MgCdTe2 (P3m1), (11-20) surface, 9.2 Å film by PBEsol -> γ_surf 0.29 J/m^2
orthorhombic PtSi (Pnma), (100) surface, 8.4 Å film by PBEsol -> work function 5.01 eV; vs experimental value: PtSi (Pnma): work function = 5.4 eV (300 K)
rhombohedral LuAlO3 (R3c) by AM05 -> E_f -3.30 eV atom⁻¹
orthorhombic In3P2Sb (010) (Imm2), 19.3 Å film by PBEsol+D3(BJ) -> electron affinity (EA) 4.01 eV
rhombohedral Mg2TiGeO6 (R3), neutral F interstitial, 40-atom cell by PBE -> maximum host-atom displacement 0.279 Å
NbSiC2 (P3m1) by PBEsol -> electronic density of states near the Fermi level (within about 0.4 eV) 0.355 states/eV per atom
orthorhombic Nb2S5 (010) (Pmmn), 22.6 Å film by PBE -> calculated Eg 0.00 eV
cubic Y2Mn2O7 (Fd-3m), neutral Mn monovacancy, 44-atom cell by vdW-DF-cx -> calculated largest Eg near the Fermi energy 0.551 eV, calculated energy gap between occupied and unoccupied states 0.000 eV
monoclinic In3Al2P4Sb (010) (Cm), 4.1 Å film by SCAN -> electron affinity (EA) 3.81 eV
Co3InSnS2 (R-3m), neutral S-on-Sn antisite, 28-atom cell, from the pure elements by PET-OMat-S (machine-learned potential) -> formation energy E_f 1.41 eV
rhombohedral GeSiCSn (11-20) (R3m), 5.7 Å film by PBE -> average nearest-neighbour interatomic distance 2.063 Å, distance between the top and bottom atomic planes of the slab 4.751 Å, separation of the closest pair of atoms 1.777 Å
orthorhombic YTaSi2 (010) (Pmc21), 5.3 Å film by r²SCAN (remark: doubtful: it includes the strain energy of another functional's geometry) -> γ_surf 1.59 J/m^2
orthorhombic W2MoSi6 (001) (C222), 19.8 Å film by PBE (remark: doubtful: it includes the strain energy of another functional's geometry) -> γ_surf 1.98 J/m^2
delta-MoN (P63mc), neutral He interstitial, 32-atom cell, N-rich by r2SCAN+rVV10 -> formation energy E_f 4.35 eV
2H-MoTe2, ultrathin sheet, 1 layer by rev-vdW-DF2 -> electron affinity (EA) 3.97 eV; vs experimental value: MoTe2 (P63/mmc): electron affinity = 4.14 eV (film, 5.6 nm, UPS valence edge combined with the Tauc gap)
triclinic Re3Te2Se2Br (P-1), ultrathin sheet, 2 layers by PBE -> IP 5.79 eV